Computed values

| formula | symmetry | case | method | remark | result | lab value |
|---|---|---|---|---|---|---|
| WPF | P-6m2 | pressurized to 1 GPa | PBE+D3(BJ) | - | volume 14 Å³ per atom | - |
| sodium bismuthate(V) | R3c | lattice parameters set to NaNbO₃ values | HSE06 | - | calculated band gap 2.0 eV | unstrained NaBiO3 (R-3): band gap = 2.6 eV |
| SnZn₂Li₆Ni₆Ge | Fmm2 | - | PBE | - | volume 13 Å³ per atom | - |
| BaSrMn2O6 | P63/mmc | +3% biaxial strain in the (0001) plane | HSEsol | not the ground state | net moment 0.6 μB per atom | - |
| 2H-tungsten disulphide | - | - | r2SCAN+rVV10 | - | shear modulus (Hill average) 43.20 GPa; Young's modulus (Hill average) 104.7 GPa; elastic constant C11 256.2 GPa; elastic constant C12 59.39 GPa; elastic constant C13 10.06 GPa | WS2 (P63/mmc): Young's modulus = 302.4 GPa (monolayer) |
| face-centered cubic copper | - | - | PBE | - | lattice constant a 3.635 Å; density 8.791 g/cm³; mean distance to the nearest neighbour 2.570 Å | a = 3.615 Å (face-centered cubic, 300 K), density = 8.94 g/cm³ (fcc) |
| Ga₂NiRu | P4/mmm | shear strain of +1.5% between the [100] and [001] directions | PET-OMat-S (machine-learned potential) | - | energy relative to the unstrained cell 0.650 meV/atom; shear stress 1.040 GPa | - |
| CrNbHfN₃ | P3m1 | - | r2SCAN | - | net moment 0.4 μB per atom | - |
| BiKNa₂F₆ | Fm-3m | - | r2SCAN | doubtful: it includes the strain energy of another functional's geometry | energy of formation -2.5 eV per atom | - |
| In3Ga2AlAs6 | P-4m2 | +1.2% uniaxial strain along [100] | PBEsol | - | volume 26 Å³ per atom | - |
| tungsten disilicide | Fm-3m | - | WC | - | density of states within about 0.2 eV of the Fermi level 0.734 states/eV per atom; mean Fermi velocity 4.985 10⁵ m/s | - |
| VCl | Fm-3m | - | HSEsol | not the ground state | calculated band gap 0.0 eV | - |
| SnTiMn₂O₆ | R3 | lattice parameters set to Mn₂ZrSnO₆ values | LDA+U | - | net moment 0.0 μB per atom | - |
| rock-salt tantalum monocarbide | Fm-3m | - | PBE | - | density of states within about 0.2 eV of the Fermi level 0.319 states/eV per atom; mean Fermi velocity 9.500 10⁵ m/s | - |
| SrBaHf2O6 | P4/mmm | -1% uniaxial strain along [110] | LDA | - | energy relative to the unstrained cell 1.187 meV/atom; uniaxial stress, positive in tension -2.616 GPa | - |
| Cd2Zn6S7Se | Cm | - | Stillinger-Weber (force field) | - | shear modulus (Hill average) 33.39 GPa; Young's modulus (Hill average) 87.58 GPa; Poisson's ratio (Hill average) 0.311; longitudinal speed of sound in a polycrystal 5.231 km/s; transverse speed of sound in a polycrystal 2.738 km/s; elastic Debye temperature 328.2 K | - |
| ordered Mg₀.₂₅Cd₀.₇₅Se | Amm2 | under uniaxial strain of -3% in the [100] direction | HSE06@PBE | - | calculated band gap 1.6 eV | - |
| SnBaS₂ | R-3m | - | PBE | - | calculated band gap 1.3 eV | SnBaS2 (monoclinic, P21/c): band gap = 2.4 eV |
| wurtzite AlSb | P63mc | - | AM05 | - | elastic constant C13 25.68 GPa; elastic constant C33 108.1 GPa; elastic constant C44 23.19 GPa | - |
| TiRbCsCl₆ | F-43m | lattice parameters set to CsRbZrCl₆ values | PBE | without LO-TO splitting | top optical phonon 311 cm⁻¹ | - |
| CdSnTe₂ | P4/nmm | pressurized to 4 GPa | rev-vdW-DF2 | - | density of states at the Fermi level 0.271 states/eV per atom | - |
| Mo₂W₂S₇Se | P3m1 | - | PBE+D3(BJ) | - | lattice constant a 3.165 Å; lattice constant c 24.36 Å; density 6.781 g/cm³; mean distance to the nearest neighbour 2.414 Å | - |
| w-indium(III) nitride | - | -3% biaxial strain in (10-10), no Poisson relaxation | PBE | - | mean distance to the nearest neighbour 2.141 Å; shortest distance from In to its first shell of neighbours 2.141 Å; longest distance from In to its first shell of neighbours 2.149 Å | - |
| TiPTe₃ | - | two-dimensional structure | PBEsol | - | energy of formation -0.2 eV per atom | - |